H1 Se2 V1, nanosheet, two layers, turned 180°, Se over H
functional: HISS
calculated E_gap: 2.05 eV

Au1 La2 Li1 O2 S1 Te1 (Pm), 2 + 2 superlattice
functional: hybrid DFT (HSE06)
electron band mass: 0.40 m₀

Si1 Ta1 Ti1 (P4/mbm), 1 + 1 superlattice
functional: HSE03
calculated E_gap: 0.00 eV

MnTe (Fm-3m)
functional: RPA@PBEsol
remark: not the ground state; doubtful: it includes the strain energy of another functional's geometry
ΔHf: -0.29 eV atom⁻¹
experiment: MnTe (P63/mmc): formation enthalpy -109 kJ/mol, or -0.563 eV per atom (at 298 K, from electromotive forces at 300–450 K)

ordered AmOBr₀.₅Cl₀.₅ (P2₁/m), 2 + 2 superlattice
functional: DFT-PBEsol
average nearest-neighbor distance around Cl (CN = 13): 3.214 Å
average nearest-neighbor distance around Br (CN = 13): 3.258 Å

Hg2SnGeAs2P2 (P-4), 2 + 2 superlattice
functional: MACE-MPA-0 (machine-learned potential)
average volume per atom: 26.1 Å3/atom

Ag1 Cd2 Li2 (P4/m), 1 + 1 superlattice
functional: DFT (r2SCAN)
electronic density of states near the Fermi level (within about 0.4 eV): 0.301 states/eV per atom

PtCu3 (Pm-3m)
functional: r2SCAN-L
electronic density of states near the Fermi level (within about 0.4 eV): 0.437 states/eV per atom